compound, space group, system, functional, remark, result, observed
LuNi, Pnma, -, RPBE, -, V/N 19.6 Å³ per atom, -
copper aluminum telluride, "I-42d, No. 122", -, PBE0, -, calculated Eg 2.86 eV, band gap = 2.06 eV
chromous chloride, "Pnnm, No. 58", -, r²SCAN, -, cell parameter a 6.048 Å; lattice constant b 6.706 Å; lattice parameter c 3.448 Å, "a = 5.974, b = 6.624, c = 3.488 Å (diffraction, on the paper's own axes)"
Co₂Na₇O₆, "C2/c, No. 15", -, revPBE, -, cell parameter a 15.117 Å; lattice constant b 5.904 Å; lattice parameter c 10.691 Å; unit-cell angle β 104.67 degrees, -
anti-La2O3-type Mg₃Sb₂, -, -, PBE, -, formation energy per atom -0.37 eV atom⁻¹, "formation enthalpy = -300.1 kJ/mol, or -0.6221 eV/atom"
As₂In₂Sr, "P6₃/mmc, No. 194", -, r²SCAN, -, C33 99.6 GPa; C44 30.8 GPa, -
calcium gallate, "Pna2₁, No. 33", -, r²SCAN, -, ε_inf 3.29, -
rock-salt cobalt monoxide, -, -, PBE0, -, highest zone-centre mode frequency (LO/TO splitting included) 576 1/cm; zone-centre longitudinal optic mode frequency 576 1/cm, zone-centre LO phonon = 546 cm⁻¹
lanthanum hafnium oxide pyrochlore, -, -, SCAN, -, V/N 14.1 Å³ per atom, -
A15 vanadium-gallium, -, -, PBE+D3, -, formation energy per atom -0.19 eV atom⁻¹, -
V2GeC, P63/mmc, -, r²SCAN+D4, -, net magnetic moment μ 0.00 μ_B/atom, -
GdPt, "Pnma, No. 62", -, HSEsol, -, cell parameter a 7.039 Å; lattice constant b 4.520 Å; lattice parameter c 5.546 Å, "a = 7.164, b = 4.458, c = 5.574 Å (diffraction, on the paper's own axes)"
alpha-cesium chloride, "Pm-3m, No. 221", -, rVV10, -, longitudinal sound speed 3.06 km s⁻¹; shear sound velocity 1.73 km s⁻¹; Debye temperature 176 K, "longitudinal speed of sound = 2.809 km/s (CsCl type, 298 K, Hill average from single-crystal constants, ultrasonic pulse), transverse speed of sound = 1.586 km/s (CsCl type, 298 K, Hill average from single-crystal constants, ultrasonic pulse), Debye temperature = 175 K"
Cs3Sb2Br9, P-3m1, on the r2SCAN+rVV10 structure, G0W0 from PBE, -, calculated Eg 3.05 eV, "optical gap = 2.52 eV (powder, absorption edge)"
LaTi2Al20, Fd-3m, -, LAK, -, formation energy per atom -0.23 eV atom⁻¹, -
rutile-type chromium dioxide, -, -, revPBE+D3, -, cell parameter a 4.424 Å; lattice parameter c 2.919 Å, a = 4.41 Å
Ce15B8N25, R-3c, -, PBE0, -, net magnetic moment μ 0.19 μ_B/atom, -
chalcopyrite CuAlS2, I-42d, -, BEEF-vdW, -, calculated Eg 1.81 eV, band gap = 3.4 eV
CaFeO₆Si₂, "C2/c, No. 15", -, r²SCAN+U, -, spin contribution to the Fe magnetic moment 3.48 μB, -
double perovskite barium gadolinium niobate, "I4/m, No. 87", -, B3LYP, -, ε_inf 4.23, -
beta-sulfate of potash, -, -, PBE, -, formation energy per atom -1.87 eV atom⁻¹, "formation enthalpy = -1437.8 kJ/mol (arcanite, 298 K)"
iron pyroborate, "P-1, No. 2", -, r²SCAN+D3, D3 may have made this false, V/N 9.9 Å³ per atom, -
rock-salt yttrium monosulfide, "Fm-3m, No. 225", -, revPBE+D3, -, longitudinal sound speed 5.81 km s⁻¹; shear sound velocity 3.11 km s⁻¹; Debye temperature 348 K, "longitudinal speed of sound = 5.794 km/s (single crystal, isotropic average of ultrasonic single-crystal elastic constants), transverse speed of sound = 3.18 km/s (from the elastic constants, on a single crystal), Debye temperature = 387 K (NaCl structure, from elastic constants)"
CsGeSe₄Sm, "P2₁2₁2₁, No. 19", -, PBE, -, cell parameter a 6.873 Å; lattice constant b 7.180 Å; lattice parameter c 18.824 Å, "a = 6.707, b = 7.067, c = 18.334 Å (298 K, diffraction, on the paper's own axes)"